{"compound": "AlB2N3", "space_group": "Cmc21", "system": "+2% biaxial strain in the (001) plane", "method": "mBJ", "calculated minimum direct band gap [eV]": 5.631}
{"compound": "KTlPb2Cl6", "space_group": "R3", "system": "+3% biaxial strain in the (10-10) plane", "method": "HSE06", "calculated minimum direct band gap [eV]": 3.849}
{"compound": "In₂AlSb₃", "space_group": "P3m1", "method": "LMBJ", "calculated minimum direct band gap [eV]": 0.713}
{"compound": "chalcopyrite MgSiP₂", "system": "ε_[001] = -2.25%, uniaxial", "method": "DD-r²SCANH", "calculated minimum direct band gap [eV]": 2.015, "experiment": "unstrained MgSiP2 (chalcopyrite, I-42d): band gap = 2.34 eV (UV-vis-NIR transmittance)"}
{"compound": "Sc₂GaN₃", "space_group": "P3̄m1", "system": "(0001)-plane biaxial strain: +1%, cell clamped out of plane", "method": "HSE06", "calculated minimum direct band gap [eV]": 3.232}
{"compound": "CaC2-type BaO₂", "system": "sheared by +3% between the [001] and [110] axes", "method": "DSH", "remark": "doubtful: differences from other cells or methods may come from unequal k-meshes, smearings or other settings", "calculated minimum direct band gap [eV]": 5.463}
{"compound": "ordered Cd₀.₈Hg₀.₂Se₀.₂Te₀.₈", "space_group": "I4̄", "system": "ε_[110] = -2.4%, uniaxial", "method": "TM", "calculated minimum direct band gap [eV]": 0.509}
{"compound": "B₂NP", "space_group": "Pmn2₁", "system": "under an applied pressure of 3 GPa", "method": "HSE06", "calculated minimum direct band gap [eV]": 1.644}
{"compound": "Be2Mg2Se3Te", "space_group": "R3m", "system": "+1% uniaxial strain along [1-100]", "method": "r2SCAN", "calculated minimum direct band gap [eV]": 1.705}
{"compound": "SrAg₂Te₂", "space_group": "P3̄m1", "method": "HSE06", "calculated minimum direct band gap [eV]": 1.722}
{"compound": "KGeSb", "space_group": "R3m", "method": "HSE06", "calculated minimum direct band gap [eV]": 0.814}
{"compound": "ZrGeO₄", "space_group": "Cmmm", "system": "-1.5% equibiaxial strain in (010)", "method": "LDA", "calculated minimum direct band gap [eV]": 1.404}
{"compound": "Be3Cd3SeTe5", "space_group": "P3m1", "method": "PBEsol", "calculated minimum direct band gap [eV]": 0.776}
{"compound": "K₂ThAu₂Te₄", "space_group": "C2/m", "method": "r²SCAN50", "calculated minimum direct band gap [eV]": 3.163}
{"compound": "perovskite KZnF₃", "system": "+1.5% equibiaxial strain in (001)", "method": "HSE06", "calculated minimum direct band gap [eV]": 7.847}
{"compound": "Ag2HgGeS3Te", "space_group": "Cm", "system": "-1.5% biaxial strain in the (001) plane", "method": "HSE06", "calculated minimum direct band gap [eV]": 0.980, "energy difference ΔE with respect to the unstrained lattice [meV atom⁻¹]": 2.029, "direction-averaged in-plane stress σip (positive for tension) [GPa]": -0.811}